Ti3AgCu4 [#25], neutral V_Ti (next to 8 Cu and 4 Ti), supercell size: 32 atoms by r²SCAN+SOC => DOS within ~0.4 eV of EF 0.801 states/eV per atom
YPd5Si [#123] by AM05 => DOS within ~0.4 eV of EF 0.179 states/eV per atom
HfPd2P2 [P-3m1], (11-20) surface, 5.8 Å film by r2SCAN => E_surf 1.3 J/m2
Pb2CdSnSe4 [#160] by HSE06 => unit cell dimension a 4.259 angstrom, lattice parameter c 41.54 angstrom, volumetric mass density 7.339 g cm⁻³, mean NN distance 2.977 angstrom, shortest interatomic distance d_min 2.869 angstrom
Zr4CO [#30], neutral V_C, supercell size: 24 atoms by LDA => DOS within ~0.4 eV of EF 0.753 states/eV per atom
Cs3AuGe4 [Pmmn], (100) surface, 14.2 Å film by r2SCAN => E_surf 0.3 J/m2
1T-NbTe2 [#164] by LDA => average volume per atom 25 Å^3/atom [expt.: NbTe2 (C2/m): volume 26.20 Å³/atom (diffraction)]
Y5SiSe4 [#87], neutral Se_i, supercell size: 30 atoms by r2SCAN => max. displacement of host atoms 0.358 angstrom
YScInAl [#99], neutral V_Sc, supercell size: 32 atoms by r²SCAN+SOC => DOS within ~0.4 eV of EF 0.556 states/eV per atom
NiTa2O6 [#136] by BEEF-vdW => largest on-site spin moment 1.577 Bohr magnetons [expt.: ordered moment 1.93 μB (for Ni, at 2 K, by neutron diffraction, on a powder)]
Sc3AlO6 [#36], N_O (site 2 of 4), site fraction 1/24 by AM05 => cell spin magnetic moment 1 Bohr magnetons, largest on-site spin moment 0.567 Bohr magnetons
2H-NbS2 [#194], Mn_Nb, site fraction 1/8 by rVV10 => largest on-site spin moment 1.262 Bohr magnetons